Simulation summary

1. Pt₂AuZn₃ [P4/mmm], under 4.5 GPa: DFT (r2SCAN) a-axis lattice constant 2.836 Å, length of lattice vector c 10.68 Å, theoretical density 15.14 g/cc, average nearest-neighbor distance 2.654 Å, minimum first-shell coordination distance d_min of Au 2.770 Å, maximum first-shell Au–neighbour separation r_max 2.836 Å
2. ScZn₂SbO₆ [R3]: DFT (r2SCAN) a-axis lattice constant 5.230 Å, length of lattice vector c 14.04 Å, theoretical density 5.894 g/cc, average nearest-neighbor distance 1.990 Å, average distance between O and its 3 nearest neighbours 2.031 Å
3. ordered Ge₀.₆₂₅Si₀.₃₇₅ [R3m]: DFT (r2SCAN) a-axis lattice constant 3.944 Å, length of lattice vector c 38.61 Å, theoretical density 4.285 g/cc, average nearest-neighbor distance 2.401 Å
4. Hf₃TiCN₃ [P4mm]: DFT (r2SCAN) a-axis lattice constant 3.185 Å, length of lattice vector c 8.984 Å, theoretical density 11.61 g/cc, average nearest-neighbor distance 2.183 Å
5. SrNiSi [P4/nmm], biaxially strained by -0.5% in the (001) plane: DFT (r2SCAN) a-axis lattice constant 3.964 Å, length of lattice vector c 8.939 Å, theoretical density 4.124 g/cc, average nearest-neighbor distance 2.582 Å, minimum first-shell coordination distance d_min of Sr 3.200 Å, maximum first-shell Sr–neighbour separation r_max 3.315 Å
6. Tl2MnSnS4 [I-42m]: DFT (r2SCAN) a-axis lattice constant 7.892 Å, length of lattice vector c 6.546 Å, theoretical density 5.790 g/cc, average nearest-neighbor distance 2.638 Å
7. CaAl₂O₄ (calcium monoaluminate) [P2₁/m], biaxially strained by +1.6% in the (001) plane: hybrid DFT (HSE06) a-axis lattice constant 5.637 Å, cell parameter along the b axis 3.827 Å, length of lattice vector c 6.999 Å, theoretical density 3.549 g/cc, average nearest-neighbor distance 1.955 Å, minimum first-shell coordination distance d_min of O 1.878 Å [experimental value: CaAl2O4 (P21/m): a = 5.556, b = 3.763, c = 7.056 Å (on the paper's own axes); unstrained CaAl2O4 (P21/c): density = 2.981 g/cm³ (298 K)]
8. Ca₃InO [Pm3̄m], under 4 GPa: DFT (r2SCAN) a-axis lattice constant 4.758 Å, theoretical density 3.871 g/cc, average nearest-neighbor distance 2.576 Å, minimum first-shell coordination distance d_min of In 3.364 Å, maximum first-shell In–neighbour separation r_max 3.364 Å, volume change -6.317 %
9. SnTe₃ [P4/mmm]: DFT (r2SCAN) a-axis lattice constant 4.465 Å, length of lattice vector c 6.498 Å, theoretical density 6.430 g/cc, average nearest-neighbor distance 3.157 Å
10. ordered Ta₁.₅Nb₂.₅Pt [Amm2]: DFT (r2SCAN) a-axis lattice constant 3.531 Å, cell parameter along the b axis 4.382 Å, length of lattice vector c 22.51 Å, theoretical density 13.33 g/cc, average nearest-neighbor distance 2.776 Å, minimum first-shell coordination distance d_min of Pt 2.737 Å
11. Co₄PtAl₅ [P4/mmm]: DFT (r2SCAN) a-axis lattice constant 2.805 Å, length of lattice vector c 15.12 Å, theoretical density 7.899 g/cc, average nearest-neighbor distance 2.472 Å, minimum first-shell coordination distance d_min of Pt 2.681 Å, maximum first-shell Pt–neighbour separation r_max 2.805 Å
12. ordered In₀.₂₅Ga₀.₂₅Al₀.₅P [P4̄2m], +2.4% uniaxial strain parallel to [001]: DFT (r2SCAN) a-axis lattice constant 5.538 Å, length of lattice vector c 5.688 Å, theoretical density 3.450 g/cc, average nearest-neighbor distance 2.403 Å, minimum first-shell coordination distance d_min of In 2.522 Å, maximum first-shell In–neighbour separation r_max 2.522 Å
13. LiLuC₂O₆ [R3̄], +0.8% uniaxial strain parallel to [0001]: DFT (r2SCAN) a-axis lattice constant 4.792 Å, length of lattice vector c 15.74 Å, theoretical density 4.805 g/cc, average nearest-neighbor distance 1.470 Å, minimum first-shell coordination distance d_min of Li 2.182 Å, maximum first-shell Li–neighbour separation r_max 2.182 Å
14. ordered Mg₀.₅Hg₀.₂₅Zn₀.₂₅Te [Pmm2], biaxially strained by -0.8% in the (100) plane: DFT (r2SCAN) a-axis lattice constant 4.558 Å, cell parameter along the b axis 8.998 Å, length of lattice vector c 6.343 Å, theoretical density 5.265 g/cc, average nearest-neighbor distance 2.722 Å, minimum first-shell coordination distance d_min of Mg 2.768 Å
15. CaGe [Cmcm], +1.5% biaxial strain in the (001) plane: DFT (r2SCAN) a-axis lattice constant 4.624 Å, cell parameter along the b axis 10.94 Å, length of lattice vector c 3.984 Å, theoretical density 3.716 g/cc, average nearest-neighbor distance 2.855 Å, minimum first-shell coordination distance d_min of Ge 2.586 Å [experimental value: CaGe (Cmcm): a = 4.57, b = 10.832, c = 3.998 Å (single crystal, 200 K, single-crystal X-ray diffraction, on the paper's own axes)]
16. ordered Cs₀.₅Rb₀.₅NaSe₀.₅Te₀.₅ [P4mm]: DFT (r2SCAN) a-axis lattice constant 5.078 Å, length of lattice vector c 8.315 Å, theoretical density 3.647 g/cc, average nearest-neighbor distance 3.253 Å, average distance between Rb and its 9 nearest neighbours 3.854 Å, average distance between Cs and its 9 nearest neighbours 3.752 Å
17. CaRh₂AlSi [I4mm], under 5 GPa: DFT (r2SCAN) a-axis lattice constant 4.128 Å, length of lattice vector c 9.850 Å, theoretical density 5.955 g/cc, average nearest-neighbor distance 2.514 Å, ⟨d_NN⟩ (Al site, 5-fold coordination) 2.450 Å
18. tetragonal hafnium(IV) oxide, under 2.5 GPa: DFT (r2SCAN) a-axis lattice constant 3.550 Å, length of lattice vector c 5.143 Å, theoretical density 10.79 g/cc, average nearest-neighbor distance 2.050 Å, minimum first-shell coordination distance d_min of Hf 2.050 Å, maximum first-shell Hf–neighbour separation r_max 2.050 Å [experimental value: HfO2 (phase not stated) at ambient pressure: density = 10.108 g/cm³ (X-ray diffraction)]
19. SnPb₄SeTe₄ [C2/m], -1% uniaxial strain parallel to [001]: hybrid DFT (HSE06) a-axis lattice constant 15.05 Å, cell parameter along the b axis 4.550 Å, length of lattice vector c 11.00 Å, theoretical density 7.762 g/cc, average nearest-neighbor distance 3.142 Å, minimum first-shell coordination distance d_min of Sn 3.165 Å
20. In₂PdNi [P4/mmm]: DFT (r2SCAN) a-axis lattice constant 4.521 Å, length of lattice vector c 3.204 Å, theoretical density 10.01 g/cc, average nearest-neighbor distance 2.771 Å, minimum first-shell coordination distance d_min of Ni 2.771 Å, maximum first-shell Ni–neighbour separation r_max 2.771 Å
21. ordered SrRu₂SiAs₀.₅P₀.₅ [Amm2]: DFT (r2SCAN) a-axis lattice constant 5.913 Å, cell parameter along the b axis 5.912 Å, length of lattice vector c 10.52 Å, theoretical density 6.697 g/cc, average nearest-neighbor distance 2.523 Å, minimum first-shell coordination distance d_min of P 2.308 Å
22. LaOs₂Si₂ [I4/mmm]: DFT (r2SCAN) a-axis lattice constant 4.234 Å, length of lattice vector c 10.02 Å, theoretical density 10.64 g/cc, average nearest-neighbor distance 2.570 Å [experimental value: a = 4.199 Å]
23. ordered Mg₀.₂₅Hg₀.₇₅Se₀.₂₅Te₀.₇₅ [R3m], biaxially strained by -0.8% in the (0001) plane: DFT (r2SCAN) a-axis lattice constant 4.536 Å, length of lattice vector c 44.79 Å, theoretical density 6.792 g/cc, average nearest-neighbor distance 2.757 Å, minimum first-shell coordination distance d_min of Hg 2.669 Å, maximum first-shell Hg–neighbour separation r_max 2.848 Å
24. 2H delafossite copper aluminum dioxide: DFT (r2SCAN) a-axis lattice constant 2.845 Å, length of lattice vector c 11.29 Å, theoretical density 5.140 g/cc, average nearest-neighbor distance 1.872 Å [experimental value: a = 2.858, c = 11.293 Å (diffraction); CuAlO2 (rhombohedral, R-3m): density = 5.104 g/cm³ (X-ray)]
25. V₃B₄ [Immm], +1% uniaxial strain parallel to [100]: DFT (r2SCAN) a-axis lattice constant 2.998 Å, cell parameter along the b axis 3.018 Å, length of lattice vector c 13.14 Å, theoretical density 5.477 g/cc, average nearest-neighbor distance 1.954 Å, minimum first-shell coordination distance d_min of V 2.201 Å [experimental value: V3B4 (Immm): a = 2.982, b = 3.06, c = 13.225 Å (295 K, diffraction, on the paper's own axes); unstrained V3B4 (orthorhombic, Immm): density = 5.43 g/cm³ (theoretical density)]
26. Zr₂InC [R3̄m]: DFT (r2SCAN) a-axis lattice constant 3.360 Å, length of lattice vector c 22.53 Å, theoretical density 6.995 g/cc, average nearest-neighbor distance 2.521 Å [experimental value: Zr2InC (P63/mmc): density = 7.1 g/cm³ (theoretical density from lattice parameters)]
27. ordered In₀.₅Al₀.₅P₀.₅Sb₀.₅ [Pmm2]: DFT (r2SCAN) a-axis lattice constant 4.212 Å, cell parameter along the b axis 4.285 Å, length of lattice vector c 6.040 Å, theoretical density 4.486 g/cc, average nearest-neighbor distance 2.530 Å, minimum first-shell coordination distance d_min of P 2.443 Å
28. NiCu₃In₂ [P3̄m1]: DFT (r2SCAN) a-axis lattice constant 4.282 Å, length of lattice vector c 5.418 Å, theoretical density 9.244 g/cc, average nearest-neighbor distance 2.618 Å
29. NiPtPd8Bi2 [C2/m], at 6 GPa: DFT (r2SCAN) a-axis lattice constant 9.241 Å, cell parameter along the b axis 8.447 Å, length of lattice vector c 4.859 Å, theoretical density 13.56 g/cc, average nearest-neighbor distance 2.755 Å, minimum first-shell coordination distance d_min of Ni 2.749 Å
30. Au₃AgZn₄ [R3̄m]: DFT (r2SCAN) a-axis lattice constant 4.449 Å, length of lattice vector c 21.82 Å, theoretical density 12.79 g/cc, average nearest-neighbor distance 2.695 Å, minimum first-shell coordination distance d_min of Zn 2.680 Å, maximum first-shell Zn–neighbour separation r_max 3.147 Å
31. Ag₂ZnSiSe₄ [I4̄]: DFT (r2SCAN) a-axis lattice constant 5.979 Å, length of lattice vector c 10.80 Å, theoretical density 5.378 g/cc, average nearest-neighbor distance 2.404 Å, average distance between Se and its 4 nearest neighbours 2.517 Å
32. RbP₃ [I4/mcm]: DFT (r2SCAN) a-axis lattice constant 7.847 Å, length of lattice vector c 8.844 Å, theoretical density 2.176 g/cc, average nearest-neighbor distance 2.373 Å